How well do first-principles methods describe NaFe3Al6Si6O21(BO3)3F (R3m)?

Volume
- expt.: 10.45 Å³/atom (diffraction)
- calculated, r2SCAN+U: 10.48 Å³/atom

Density
- expt.: 3.31 g/cm³ (buergerite)
- expt.: 3.3 g/cm³ (buergerite (tourmaline), average for natural mineral)
- calculated, r2SCAN+U: 3.34 g/cm³